## Mg₃RhSc₄ (space group P4/mmm), (110) facet, 6.9 Å thick layer
DFT-PBEsol results
electronic density of states near the Fermi level (within about 0.2 eV): 1.233 states/eV per atom

## CdMnPdTi (space group Pmmm)
r²SCAN-L results
remark: doubtful
computed band gap E_g: 0.0 eV

## CaGaGeRh₂ (space group P4/nmm), (100) facet, 8.3 Å thick layer
r²SCAN-L results
remark: doubtful: it includes the strain energy of another functional's geometry
specific surface energy: 1.2 J/m^2

## NaS₂Sc (space group R-3m), Br substitutional on S, on 1 of 14 sublattice sites
DFT-HSE06 results
computed maximum gap around the Fermi energy: 2.855 eV
computed ε(lowest unoccupied) − ε(highest occupied): 0.000 eV

## Ge₄InPd₃Sr₂ (space group C222), Si substitutional on Ge (site 2 of 3), on 1 of 12 sublattice sites
r²SCAN+SOC results
remark: doubtful: it includes the strain energy of another functional's geometry
substitution energy E_sub: -0.1 eV

## C₂FeSc (space group P4/nmm)
DFT (LDA) results
computed band gap E_g: 0.0 eV

## N₂NbY (space group P6₃/mmc)
DFT-PBEsol results
remark: without LO-TO splitting
ω_max(Γ): 664 cm^-1

## MnCo7 (space group Fm-3m), neutral C interstitial, 32-atom cell, Co-rich
DFT-PBEsol results
defect formation energy: 0.1 eV

## Ga₃In₃Se₅Te (space group P3m1), neutral In on the Ga site (site 1 of 3), 48-atom supercell, elemental reference states
rVV10 results
defect formation energy: 0.3 eV

## Al₃Ga₃S₆SeTe₂ (space group Cm)
DFT-HSE06 results
avg. distance from Se to its 2 NNs: 2.322 angstrom
avg. distance from Te to its 2 NNs: 2.523 angstrom

## LiO (space group Pnma), (001) surface, 12.3 Å film
DFT (LDA) results
computed band gap E_g: 1.5 eV
lab value: bulk LiO (P63/mmc): optical gap 3.0 eV (powder, 295 K, UV/Vis diffuse reflectance)

## MoTe₂, Cr substitutional on Mo in a sheet, on 1 of 12 sublattice sites
DFT-r2SCAN results
unit-cell edge length a: 3.556 angstrom
separation of the outermost nuclei along the surface normal: 3.597 angstrom
average distance from the impurity site to the 6 nearest atoms: 2.644 angstrom
change in the in-plane area per atom: -0.300 %